Computed values

rVV10 run on PbI2 (P3m1, no. 156), sheet, 4 layers finished: calculated lowest direct band-gap energy E_dir = 2.090 eV [experimental value: PbI2 (R-3m): band gap 2.98 eV (film, 1 layer, scanning tunnelling spectroscopy)]
WC run on Zn3Sb2 (P-1, no. 2), (100) face, 16.9 Å film finished: calculated lowest direct band-gap energy E_dir = 0.465 eV
DFT-HSE06 run on Cs2PbO2 (P-1, no. 2) finished: calculated lowest direct band-gap energy E_dir = 2.685 eV
HSE03 run on Mg2PbS3, (11-20) film, about 8 Å thick (on the ordered crystal's own axes), with Sn for the outermost Pb finished: calculated lowest direct band-gap energy E_dir = 2.080 eV
LAK run on AgAlSe2 (P4_2/m, no. 84) finished: calculated lowest direct band-gap energy E_dir = 3.117 eV [experimental value: AgAlSe2 (I-42d): band gap 2.55 eV]
HISS run on KNaZnSe2, (001) film, about 8 Å thick (on the ordered crystal's own axes) finished: calculated lowest direct band-gap energy E_dir = 3.219 eV
HSE12 run on CdI2-type CaI2 finished: calculated lowest direct band-gap energy E_dir = 5.510 eV
MS0 run on FrSnTe3 (P-1, no. 2) finished: calculated lowest direct band-gap energy E_dir = 1.232 eV
DFT-PBEsol run on LiBa2CuP2 (P-6m2, no. 187), (11-20) face, 10.7 Å film finished: calculated lowest direct band-gap energy E_dir = 0.705 eV
GW (G0W0 from r²SCAN) run on Li3AlGa2O6 (Cm, no. 8), (010) face, 4.6 Å film finished: calculated lowest direct band-gap energy E_dir = 5.797 eV
DFT-HSE06 run on CaMgS2, (001) film, about 8 Å thick (on the ordered crystal's own axes), with Cd for the outermost Mg finished: calculated lowest direct band-gap energy E_dir = 3.372 eV
DFT-r2SCAN run on CaZnGe (P63/mmc), (11-20) surface, 4.2 Å film (remark: doubtful: the gap is so narrow that the bands may be crossed or inverted) finished: calculated lowest direct band-gap energy E_dir = 0.109 eV